Calculated properties

With GGA-PBE, we obtain for the (010) face of Si1 Ti1 (Cmmm, No. 65) (6.3 Å slab) a work function of 3.57 eV.
Calculations on a 2D sheet of Fe1 S1 (P4/nmm, No. 129) (3-layer stack) with PBE+D3(BJ) (remark: doubtful) yield a cleavage energy E_cl of 0.52 J/m^2.
Calculations on neutral interstitial Sb in B1 YSb (periodic cell with 32 atoms) with GGA-PBEsol yield a largest displacement magnitude among host-lattice atoms of 0.291 Å.
With GGA-PBE, we obtain for Ge1 Si1 (I-4m2, No. 119) (remark: doubtful: it includes the strain energy of another functional's geometry) a heat of formation of 0.02 eV atom⁻¹.
With r²SCAN, we obtain for a neutral missing Mg atom in Al2 Mg1 O6 Ti1 (P-3m1, No. 164) (40-atom supercell, elemental reference states) an energy of formation of 10.17 eV.
Calculations on a 2D sheet of Ge2 S1 Se1 (P2_1/m, No. 11) (1L) with revPBE yield an electron affinity (EA) of 3.23 eV.
Calculations on Ge replacing Sb (next to 4 Bi, 2 Sb and 6 Yb) in Bi1 Sb1 Yb1 (Amm2, No. 38) (1 of 12 replaced) with GGA-PBE yield a DOS near E_F (about ±0.4 eV) of 1.324 states/eV per atom.
Calculations on Ge2 Mo1 Si2 W1 (Amm2, No. 38) with GGA-PBE yield a heat of formation of -0.20 eV atom⁻¹.
With GGA-PBE, we obtain for the (100) surface of C54 TiSi2 (Fddd) (4.8 Å film) a surface energy σ of 1.92 J/m^2.
Calculations on Ge1 O8 Pb1 Si1 Zr1 (I-4, No. 82) with RPBE yield a calculated bandgap of 1.36 eV.
With GGA-PBEsol, we obtain for Pb2 Se2 Sn1 Te1 (Immm, No. 71) a lattice constant a of 4.352 Å, a b-axis length of 6.164 Å, a c lattice constant of 13.07 Å, a crystallographic density D_x of 7.752 g/cm^3, a ⟨d_NN⟩ of 3.030 Å and a smallest interatomic separation of 2.997 Å.
With LDA, we obtain for the (001) face of Bi4 Ni3 (C2/m, No. 12) (5.5 Å slab) (remark: doubtful: it includes the strain energy of another functional's geometry) a surface energy σ of 0.52 J/m^2.
Calculations on the (11-20) face of Mo2 W1 (P-3m1, No. 164) (4.5 Å slab) with PET-OMAD-S (machine-learned potential) yield a surface energy σ of 3.04 J/m^2.
Calculations on a 2D sheet of Br2 Cr1 (C2/m, No. 12) (4-layer stack) with r2SCAN+rVV10 (remark: not the ground state) yield a highest spin moment of any atom of 3.553 μB.
Calculations on GaBP2 (R3m) with MACE-MPA-0 (machine-learned potential) yield an incompressibility of 95 GPa.
Calculations on Hg1 Sn1 Ti2 (Pmmm, No. 47) with revPBE yield a calculated bandgap of 0.00 eV.
Calculations on the (100) surface of CoCu2 (I4/mmm) (4.9 Å film) with GGA-PBE yield a work function of 4.09 eV.
Calculations on the (100) face of Ga2 Te5 (I4/m, No. 87) (11.8 Å slab) with r²SCAN yield a surface energy σ of 0.20 J/m^2.
Calculations on a 2D sheet of S1 Se1 Sn1 with GGA-PBEsol yield a calculated largest gap near E_F of 0.906 eV and a calculated energy gap between occupied and unoccupied states of 0.906 eV.
Calculations on the (001) surface of rutile VO2 (P42/mnm) (7.1 Å film) with GGA-PBE yield a DOS near E_F (about ±0.2 eV) of 0.452 states/eV per atom, a spin polarisation near the Fermi level of 95.23 % and a highest spin moment of any atom of 0.989 μB.
With LDA (VWN), we obtain for the (10-10) surface of AgLiCl2 (R-3m) (6.5 Å film) (remark: doubtful: it includes the strain energy of another functional's geometry) a surface energy σ of 0.37 J/m^2.
Calculations on Cd3ZnSe4 (Pmm2) with Stillinger-Weber (force field) yield a Voigt–Reuss–Hill shear modulus of 30.86 GPa and a VRH Young's modulus of 78.37 GPa.
With PBE+D3(BJ), we obtain for the (110) face of alpha-Ge (16.1 Å slab, dangling bonds saturated with H) an ionization potential of 4.30 eV.
With GGA-PBEsol, we obtain for B replacing Si in C2 Si1 W1 (R3m, No. 160) (1 of 7 replaced) a DOS near E_F (about ±0.4 eV) of 0.363 states/eV per atom.
With PBE+D3(BJ), we obtain for a sheet of InGaSe2 (R3m) (3 layers) a ⟨d_NN⟩ of 2.572 Å, a height difference Δz between the highest and lowest atoms of 21.44 Å and a mean interlayer d-spacing of 8.160 Å.
Calculations on a neutral missing Zr atom in N3 Ti1 Zr2 (I4/mmm, No. 139) (periodic cell with 30 atoms) with GGA-PBEsol yield a DOS near E_F (about ±0.4 eV) of 0.301 states/eV per atom.
Calculations on the (110) face of half-Heusler TaFeSb (14.7 Å slab) with GGA-PBE (remark: doubtful) yield a work function of 4.17 eV.
Calculations on ScHf2C3 (P-3m1) with GGA-PBEsol yield a calculated bandgap of 0.00 eV.
Calculations on the (001) face of α-cristobalite SiO2 (P4_32_12, No. 96) (8.8 Å slab) with r²SCAN yield a calculated E_g^dir of 4.176 eV. In experiments on bulk SiO2 (P42/mnm), the optical gap is 8.75 eV (single crystal, 290 K, optical absorption threshold).
Calculations on Hg replacing Cd (site 3 of 3) in Cd5 Mg3 Te8 (Amm2, No. 38) (1 of 10 replaced) with GGA-PBE yield a lattice constant a of 4.661 Å, a b-axis length of 9.313 Å, a c lattice constant of 26.24 Å, an avg. dopant–NN distance (4 neighbors) of 2.876 Å and a ΔV_atom/V_atom of 0.099 %.
Calculations on the (101) face of reidite (ZrSiO4) (I4_1/a, No. 88) (12.9 Å slab) with MACE-MPA-0+D3(BJ) (machine-learned potential) yield a surface energy σ of 1.74 J/m^2.
Calculations on the (110) face of Mo1 Ta1 W1 (Fmm2, No. 42) (6.6 Å slab) with GGA-PBE yield a work function of 3.99 eV.